DFT results

* rhombohedral InTeS2 [R-3m, #166]: r2SCAN+rVV10 theoretical density 5.05 g/cm³, decomposition energy ΔEd (compound minus competing phases) 83 meV atom⁻¹, energy of cohesion 3.21 eV per atom, total DOS at the Fermi energy 0.33 per eV per atom
* tetragonal ZnIn2SnP4 [I-4, #82]: DFT (r2SCAN) E_f -0.3 eV per atom
* rhombohedral CdGaAsS [R3m, #160], temperature: 300, mass of: Cd, mass: 200.6: Boltzmann equation in r2SCAN, with Cd's mass set to 200.6 Tr(κph)/3 at T = 300 K from the phonon Boltzmann equation at the r2SCAN level, with one atomic species assigned a different mass 12.26 W m-1 K-1, r2SCAN Boltzmann-transport lattice thermal conductivity κl along the best-conducting direction at 300 K after mass substitution on one element 13.53 W m-1 K-1, κ_lat along the lowest-conductivity axis (T = 300 K, BTE, r²SCAN, mass of one atomic species changed) 9.73 W m-1 K-1, ratio of κph along the most conductive direction to that along the least conductive at 300 K with one element assigned a different mass (Boltzmann transport, r²SCAN meta-GGA) 1.39, κ_lat (avg., isotopically pure, 300 K, r2SCAN-BTE, mass of one element modified) 12.77 W m-1 K-1, r²SCAN BTE mode-averaged phonon linewidth normalized by frequency at 300 K with mass substitution on one element 0.80 %
* tetragonal ordered CuIn0.5Ga0.5Te2 [I-4, #82]: r2SCAN+rVV10 lattice thermal conductivity along the a axis at 300 K from the Boltzmann transport equation with r2SCAN 8.69 W m-1 K-1, κL along b at 300 K (r2SCAN, phonon BTE) 8.69 W m-1 K-1, c-axis phonon thermal conductivity κph at T = 300 K (Boltzmann transport equation, r²SCAN meta-GGA) 8.10 W m-1 K-1, r2SCAN BTE mean free path Λ50 at 50% thermal conductivity accumulation at 300 K 153.5 nm, directionally averaged lattice thermal conductivity κl at 300 K for a monoisotopic composition (Peierls–Boltzmann equation, r2SCAN) 8.62 W m-1 K-1, four-phonon contribution to the total scattering rate of heat-carrying phonons at 300 K (BTE, r2SCAN) 16.3 %
* Ruddlesden-Popper distrontium titanate: hybrid DFT (HSE06) calculated direct gap Eg^dir 3.72 eV, calculated SOC-corrected band gap 3.54 eV; vs experiment: band gap = 3.52 eV (powder, 295 K, diffuse reflectance)
* rhombohedral TiVO3 [R-3, #148]: r2SCAN+U calculated electronic band gap 1.0 eV
* tetragonal Nb5S4 [I4/m, #87]: DFT (r2SCAN) plasma energy ħω_p (r2SCAN) 3.07 eV, r2SCAN resistivity of a square wire of width 8 nm at 300 K 90.2 micro-ohm cm, phonon-limited resistivity at 77 K from the Ziman formula (r2SCAN) 15.50 micro-ohm cm, Drude mean free time of electrons at 300 K from the r2SCAN functional 5.1 fs, r2SCAN relative temperature coefficient of the electron-phonon resistivity, d(ln ρ)/dT, at 300 K 0.369 % per K, resistivity anisotropy ρ_max/ρ_min 1.61
* tetragonal YMg30NiO32 [P4/mmm, #123]: r2SCAN+U (remark: the magnetic order is undecided) maximum local moment m_max 0.93 μB, saturation magnetisation μ_0M_s 0.02 T, E(lowest non-FM order) − E(FM) 0.0 meV per magnetic atom
* cubic CoPbGe [F-43m, #216]: DFT-PBEsol B0 103 GPa
* Bi2RuO6 [P42/mnm]: DFT (r2SCAN) theoretical density 8.20 g/cm³, decomposition energy ΔEd (compound minus competing phases) 67 meV atom⁻¹, energy of cohesion 4.20 eV per atom, total DOS at the Fermi energy 0.21 per eV per atom
* tetragonal GaMoO4 [I41md, #109]: r2SCAN+U E_f -2.0 eV per atom
* AgCuZnSiTe4 [I-4]: hybrid DFT (HSE06) highest zone-centre vibrational wavenumber from HSE06, excluding the LO shift 358 1/cm, HSE06 integrated intensity of the strongest infrared band 459 km/mol per formula unit, total IR intensity per unit volume (HSE06) 4.85 km/mol per Å³, HSE06-calculated ratio of the strongest infrared line's strength to the summed strength of all lines 41 %, ν (strongest IR line, HSE06) 334 1/cm
* Ca5In2Sb6 [Pbam], temperature: 600, carriers: electrons, doping: 19: DFT (r2SCAN) AMSET electron mobility along the second-best axis at 600 K 44 cm² V⁻¹ s⁻¹, ratio of POP to total scattering rate for electrons in the pristine crystal at T = 600 K 90 %, inverse electron lifetime due to polar phonons in the impurity-free crystal at 600 K 92.6 per ps, electron mobility at n = 10¹⁹ cm⁻³ and 600 K (AMSET) 30 cm² V⁻¹ s⁻¹, AMSET n-type conductivity at 600 K for n = 10¹⁹ cm⁻³ 55 S/cm, AMSET-calculated best-axis power factor (PF) at 600 K, maximized over electron concentration 15.8 μW/(cm K²)
* tetragonal cadmium diarsenide (CdAs2) [I4122, #98]: hybrid DFT (HSE06) calculated direct gap Eg^dir 1.50 eV, calculated SOC-corrected band gap 0.92 eV; vs experiment: band gap = 1.0 eV (tetragonal)
* ilmenite-type sodium metaniobate(0001) slab: DFT (r2SCAN) E_surf 0.5 J/m²
* hexagonal MoOs3 [P63/mmc, #194]: r2SCAN, from the Fermi surface mean plasma energy ħω_p 6.42 eV
* Pb2Bi2Te5 [P-3m1]: r2SCAN+rVV10 modulus of elasticity in shear 15 GPa, modulus of elasticity in tension 38 GPa
* Sc2ZrOs2Cd [P4/mmm]: DFT (r2SCAN) frequency of the highest optical mode at q = 0 neglecting LO–TO splitting 299 1/cm, minimum optical vibrational frequency 80 1/cm, r.m.s. frequency √⟨ω²⟩ of the vibrational modes 154 1/cm
* zincblende cadmium(II) sulfide [F-43m, #216]: a photodiode's simulation (drift-diffusion, with HSE06's gap and carriers and r2SCAN's spectrum) product of 3 dB bandwidth and QE 0.00 GHz, quantum efficiency under 850 nm illumination 0.00 %
* tetragonal Cu4MnTe4 [I-42m, #121]: DFT (r2SCAN) atomic volume 23 Å³/atom
* monoclinic Sc2Se2S [C2/m, #12]: DFT (r2SCAN) B0 55 GPa
* Hg2CdTeSe2 [I-4m2]: r2SCAN+rVV10 B0 48 GPa
* trigonal Pb3SiO8(0001) slab [P3221, #154]: DFT (r2SCAN) E_surf 0.3 J/m²
* rhombohedral CdAl4Sb4S [R3m, #160]: r2SCAN+rVV10 with the gap of HSE06, with independent particles extinction coefficient κ of the film at a wavelength of 193 nm 2.43, film refractive index at 193 nm 1.24